Q: What does B3LYP give for antifluorite K2Se (space group Fm-3m)?
A: The calculated VBM–CBM gap is 3.36 eV.

Task: estimate the PW91 result for a 2D form of MoSSe.
Answer: calculated largest energy gap near the Fermi level 1.476 eV and calculated E_gap (HOMO-LUMO) 1.476 eV

Task: estimate the r2SCAN result for cubic ordered ScAs₀.₂₅P₀.₇₅ (space group Pm-3m).
Answer: E_f -1.67 eV atom⁻¹

Q: What does vdW-DF-cx give for a C54 titanium disilicide(001) slab (12.7 Å thick film)?
A: The DOS within ~0.2 eV of EF is 0.566 states/eV per atom.

Q: What does HSE06@PBE give for a sheet of β-GaSe (space group P63/mmc) (1 layer)?
A: The calculated VBM–CBM gap is 2.85 eV.
As measured, GaSe (P63/mmc) has a band gap of 2.3 eV (film, 3 layers, 77 K, scanning tunnelling spectroscopy).

Q: What does PBE+D3(BJ) give for orthorhombic AlAuSe₂ (space group Pmn2₁)?
A: The conduction-band effective mass is 0.42 mₑ.

Q: What does PBEsol give for cubic AlFe₂Si (space group Fm-3m)?
A: The average volume per atom is 10.8 Å³ per atom.

Task: estimate the PET-MAD-S 1.6 (machine-learned potential) result for a neutral Li interstitial in Ga2NP (space group R3m) (28-atom cell, from the pure elements).
Answer: formation energy 0.11 eV